Simulation summary

Task: estimate the revPBE+D3 result for β-BiI (+3% (001) biaxial strain).
Answer: volume 43.1 Å³/atom
Experiment gives unstrained BiI (C2/m) a volume of 39.78 Å³/atom (diffraction).